We ran DFT-HSE06 on orthorhombic potassium sulfocyanide (KSCN) (Pmn2_1, #31) and found that its theoretical band gap Eg is 5.44 eV.
We ran isotropic Eliashberg theory in PBEsol on NaPdAg6 (Fm-3m) and found that its superconducting critical temperature Tc from the isotropic Eliashberg equations is 0.0 K.
Experimentally, BN (F-43m) has a density of 3400 kg/m³, or 3.4 g/cm³ (cubic). When cubic boron nitride (BN) (F-43m, #216) is calculated with r2SCAN+D4, the mass density is 3.52 g/cm³ and the energy above the convex hull of competing phases is 29 meV per atom.
When tetragonal La2O2Po (I4/mmm, #139) is calculated with DFT-r2SCAN, the net magnetization is 0.00 μ_B/atom.
When tetragonal CeCl2F6 (I-42m, #121) is calculated with DFT-HSE06, the theoretical Eg (direct) is 1.82 eV.
When monoclinic AlO4RbTi (C2, #5) is calculated with r2SCAN, at 0 K, by one route, the spontaneous polarization Ps is 0.0 μC cm⁻².
When monoclinic Br5ClCs2 (P2_1/m, #11) is calculated with DFT-HSE06, the theoretical Eg (direct) is 3.45 eV.
Experimentally, Au3Mg (Cmcm) has a volume of 16.92 Å³/atom (diffraction). When hexagonal Au3Mg (P6_3/mmc, #194) is calculated with DFT-r2SCAN, the average volume per atom is 17.3 Å³/atom.